Simulation summary

Compound & Symmetry & Theory & Remark & ΔEf [eV atom⁻¹] & experiment \\
\hline
Ba4SeS3I4 & #5 & PET-OMat-S (machine-learned potential) & - & -1.65 & - \\
Cu3SbSe4 & #121 & DFT (LDA) & - & -0.16 & formation enthalpy = -178 kJ/mol (at 298 K, by electromotive force measurements) \\
V4C2AsSe & #187 & r²SCAN+SOC & - & -0.66 & - \\
SrTa2O6 & #123 & DFT-PBEsol & - & -3.10 & - \\
YAlCl6 & #5 & r²SCAN+D3(BJ) & - & -2.24 & - \\
Na2MnI5Br & #107 & PET-OMat-S (machine-learned potential) & - & -0.82 & - \\
ZrRhPdAl & I-4m2 & RPA@r²SCAN & - & -0.88 & - \\
CrMnCoSi & F-43m & SevenNet-0 (machine-learned potential) & - & -0.36 & - \\
LiScNiGe & #216 & DFT-HSE06 & doubtful: it includes the strain energy of another functional's geometry & -0.70 & - \\
CaAuF5 & #2 & DFT-r2SCAN & - & -2.47 & - \\
Na2SnZrS4 & P2/m & PET-OMAD-S (machine-learned potential) & - & -1.23 & - \\
VB2F8 & #12 & HSE06+D3(BJ) & - & -2.98 & - \\
Ti2MoGe2Si4 & #21 & DFT-r2SCAN & - & -0.42 & - \\
BeAg2TiSe4 & #82 & DFT-PBEsol & - & -0.54 & - \\
Ag2YInI6 & #146 & DFT-HSE06 & - & -0.94 & - \\
Tl2LiYI6 & #225 & DFT-r2SCAN & - & -1.31 & - \\
Hf2GaN & #194 & PET-OMat-S (machine-learned potential) & - & -1.15 & - \\
Cs2MgPbS4 & #121 & DFT-PBEsol & - & -0.91 & - \\
Na3Ag2AuC6 & #12 & DFT-r2SCAN & - & 0.25 & - \\
SrLa3Al8 & #156 & PET-MAD-S 1.6 (machine-learned potential) & - & -0.46 & - \\
In3Ga3AlAs7 & #160 & AM05 & doubtful: it includes the strain energy of another functional's geometry & -0.26 & - \\
YNb2Ru3 & #123 & rev-vdW-DF2 & - & -0.30 & - \\
LaSeO3H & #11 & DFT-HSE06 & - & -1.59 & - \\
Ti5TaIr2 & P-4m2 & SevenNet-l3i5 (machine-learned potential) & - & -0.57 & - \\